DFT results

1. intermetallic NbIr3 (space group Pm-3m), +3% uniaxial strain along [111]: HSE calculated bandgap energy 0.0 eV
2. intermetallic La2Ir2Au (space group Immm): HSE calculated bandgap energy 0.0 eV
3. magnesium mercury zinc selenide Mg2HgZn5Se8 (space group P3m1), -1.5% uniaxial strain along [11-20]: MGGAC calculated bandgap energy 1.7 eV
4. VHfTaC3 (space group P-3m1): TM calculated bandgap energy 0.0 eV
5. Mg2Cd2SeS3 (space group Pmm2): r²SCAN0 calculated bandgap energy 2.8 eV
6. lithium strontium tin telluride Li2SrSnTe4 (space group I-42m): BLYP (remark: doubtful: it relaxed to a cell whose proportions differ from the given one's by over 8%) calculated bandgap energy 0.5 eV
7. AgPSnS4 (space group Imma): r²SCAN calculated bandgap energy 0.3 eV
8. SnCSi (space group Imm2), +2.4% biaxial strain in the (001) plane, other dimensions held: r²SCAN+SOC calculated bandgap energy 0.0 eV
9. wurtzite InAs: sX-LDA (remark: doubtful: the gap is so narrow that the bands may be crossed or inverted) calculated bandgap energy 0.1 eV; vs measured: InAs (wurtzite, P63mc): band gap 0.44 eV (nanostructure, 300 K, polarized photocurrent spectroscopy)
10. potassium indium fluoride KIn2F7 (space group Cmmm): HSE calculated bandgap energy 6.2 eV
11. NiC2N2S2 (space group C2/m): r²SCANh calculated bandgap energy 2.5 eV; vs measured: band gap 2.5 eV (powder, diffuse reflectance)
12. MgGa2Se2Te2 (space group C2): r²SCAN calculated bandgap energy 2.0 eV
13. thallium tin selenide TlSnSe3 (space group P-31m): HSE06+D3(BJ) calculated bandgap energy 0.0 eV
14. Ag2CdSiSe2Te2 (space group C2): DFT-LDA calculated bandgap energy 0.3 eV
15. beryllium mercury zinc selenide Be2HgZnSe4 (space group P3m1): HSE calculated bandgap energy 1.5 eV
16. lithium lanthanum lutetium telluride Li2LaLuTe4 (space group P2/m): mTASK calculated bandgap energy 2.3 eV
17. titanium platinum oxide TiPtO4 (space group I41md), on the lattice of SnPtO4: HSE calculated bandgap energy 2.1 eV
18. intermetallic TaIrPtNi (space group Pmmm): DFT-LDA calculated bandgap energy 0.0 eV
19. normal spinel Zn2SnO4: HSEsol+SOC calculated bandgap energy 2.4 eV
20. intermetallic Co2WAl (space group P4/mmm): GGA-PBEsol calculated bandgap energy 0.0 eV
21. zinc-blende CdS (space group F-43m), +2% uniaxial strain along [110], other dimensions held: HSE calculated bandgap energy 1.8 eV; vs measured: unstrained CdS (sphalerite, F-43m): band gap 2.4 eV
22. Zr2TiPt3GeSi2 (space group Imm2): HSE calculated bandgap energy 1.7 eV
23. mercury gallium bromide HgGaBr4 (space group P-1), at 6 GPa: optB88-vdW calculated bandgap energy 2.0 eV
24. Ag3TaSe2Te2 (space group Cmm2): HSE calculated bandgap energy 2.0 eV